| crystal | symmetry | theory | result | measured |
|---|---|---|---|---|
| chalcopyrite ZnSnP2 | I-42d | r2SCAN's harmonic phonons | zero-point correction to E_g from r2SCAN phonons, excluding lattice expansion -51 meV; phonon-induced bandgap shift ΔE_g at T = 300 K (r2SCAN phonons, no thermal expansion) -113 meV | - |
| 9R-barium germanate | R-3m, rhombohedral | r2SCAN | shear modulus 75 GPa; modulus of elasticity in tension 189 GPa | - |
| Ga2AlTe3 | C2/m, monoclinic | r2SCAN+D4 | bulk modulus B 21 GPa | - |
| Sr2Rh5B4 | Fmmm | r2SCAN | volume per atom 14.3 Å3/atom | volume = 14.64 Å³/atom (diffraction) |